Simulation summary

crystal  symmetry  system  functional  remark  result  observed
orthorhombic Na<sub>2</sub>GeS<sub>3</sub>  Cmc2<sub>1</sub>, orthorhombic  -  GGA-PBEsol  -  hole effective mass m<sub>h</sub>* harmonically averaged over directions 1.299 m0  -
AlB2-type YB<sub>2</sub>  -  -  PET-OMAD-S (machine-learned potential)  -  cell volume per atom 11.8 Å³ per atom  volume 11.98 Å³/atom (diffraction)
tetragonal Cs<sub>3</sub>TaO<sub>8</sub>  I-42m, tetragonal  -  vdW-DF-cx  -  theoretical band-gap energy 3.04 eV  -
tetragonal Ba<sub>3</sub>NiP<sub>2</sub>O  P4/mmm, tetragonal  -  GGA-PBE  -  crystallographic density D<sub>x</sub> 4.376 g/cm3; average nearest-neighbor distance 2.520 angstrom; lattice constant a 4.479 angstrom; lattice parameter c 10.38 angstrom; ⟨d⟩ from the Ni site to its 2 NNs 2.097 angstrom  -
tetragonal Rb<sub>2</sub>Ge<sub>2</sub>Cl<sub>3</sub>Br<sub>3</sub>  P-4m2, tetragonal  -  MS2  -  theoretical band-gap energy 0.54 eV  -
hexagonal HfMoN<sub>2</sub>  P-6m2, hexagonal  -  GGA-PBEsol  -  cell volume per atom 12.3 Å³ per atom  -
tetragonal Fe<sub>13</sub>Ni<sub>3</sub>  P4/mmm, tetragonal  -  AM05  doubtful: it includes the strain energy of another functional's geometry  E<sub>f</sub> 0.04 eV per atom  -
Ga3AlB2N6  Amm2  -  LDA  -  theoretical band-gap energy 2.05 eV  -
defect chalcopyrite ZnIn<sub>2</sub>Se<sub>4</sub>  -  +2% equibiaxial strain in (001)  GGA-PBEsol  -  lattice constant a 5.789 angstrom; lattice parameter c 11.26 angstrom; crystallographic density D<sub>x</sub> 5.377 g/cm3; average nearest-neighbor distance 2.510 angstrom; shortest Se nearest-neighbour distance 2.470 angstrom; maximum first-shell Se–neighbour separation r<sub>max</sub> 2.612 angstrom  unstrained ZnIn2Se4 (defect chalcopyrite, I-4): a = 5.711, c = 11.42 Å (298 K), density 5.44 g/cm³
tetragonal BaZrO<sub>3</sub>  I4/mcm, tetragonal  -0.5% uniaxial deformation along [001]  rigid-ion Morse (force field)  doubtful  cell volume per atom 14.7 Å³ per atom  unstrained BaZrO3 (Pm-3m): volume 14.73 Å³/atom (diffraction)
Ta<sub>3</sub>AlC<sub>2</sub> MAX phase  -  -1.5% equibiaxial strain in (10-10)  GGA-PBEsol  -  theoretical band-gap energy 0.00 eV  -
hexagonal TiMoN<sub>2</sub>  P-6m2, hexagonal  -  PET-OMAD-S (machine-learned potential)  -  cell volume per atom 11.1 Å³ per atom  -
orthorhombic Ga<sub>2</sub>AlAs<sub>3</sub>  C222<sub>1</sub>, orthorhombic  -  GFN1-xTB (tight binding)  -  K<sub>0</sub> 59 GPa  -
cubic Ni<sub>2</sub>CuSn  F-43m, cubic  at a pressure of 2 GPa  PET-OMat-S (machine-learned potential)  -  cell volume per atom 13.2 Å³ per atom  Ni2CuSn (Fm-3m) at ambient pressure: volume 13.05 Å³/atom (diffraction)
rh-In<sub>2</sub>O<sub>3</sub>  -  [1-100]–[0001] shear strain: +3%  r²SCAN  -  CBM effective mass 0.19 m0  unstrained In2O3 (Ia-3): electron mass 0.3 m_e (crystalline)
trigonal CdZn<sub>3</sub>S<sub>2</sub>Se<sub>2</sub>  P3m1, trigonal  -1.2% equibiaxial strain in (0001)  GGA-PBE  -  hole effective mass m<sub>h</sub>* harmonically averaged over directions 0.333 m0; energy relative to the unstrained structure 2.614 meV atom⁻¹; average in-plane stress (tensile positive) -1.369 GPa  -
Sn3GeO8  Immm  +1.5% uniaxial strain along [010]  HSE06@PBE  -  theoretical band-gap energy 2.29 eV  -
cubic HfPb  Pm-3m, cubic  -  CHGNet 0.3.0 (machine-learned potential)  without LO-TO splitting  highest Γ-point phonon frequency 74 cm-1  -
monoclinic Fe<sub>2</sub>PdNiB<sub>2</sub>  Cm, monoclinic  -  GGA-PBEsol  -  cell volume per atom 9.5 Å³ per atom  -
GeHf2O6  C222  -  HSE06@PBE  -  theoretical E<sub>g</sub>^dir 6.122 eV  -
tetragonal BaSrNb<sub>2</sub>O<sub>6</sub>  P4/mmm, tetragonal  -  GGA-PBE  -  electronic DOS in a window of about ±0.2 eV centered on the Fermi energy 0.256 states/eV per atom; G<sub>Hill</sub> 82.69 GPa; Young's modulus (Voigt–Reuss–Hill average) 213.8 GPa; single-crystal elastic constant C11 276.7 GPa; single-crystal elastic constant C12 138.6 GPa; single-crystal elastic constant C13 99.01 GPa  -
TiVGeSi3  C2  -  GGA-PBE  -  shortest Ti nearest-neighbour distance 2.538 angstrom; maximum first-shell Ti–neighbour separation r<sub>max</sub> 2.800 angstrom  -
tetragonal Sr<sub>2</sub>H<sub>2</sub>ClBr  P4mm, tetragonal  -  GGA-PBEsol  -  single-crystal elastic constant C13 30.34 GPa; single-crystal elastic constant C33 47.43 GPa; single-crystal elastic constant C44 25.93 GPa  -
cubic NbMoRuAu  F-43m, cubic  at a pressure of 2 GPa  GGA-PBEsol  -  electronic DOS in a window of about ±0.2 eV centered on the Fermi energy 1.547 states/eV per atom; mean Fermi velocity ⟨v<sub>F</sub>⟩ 2.454 10⁵ m/s  -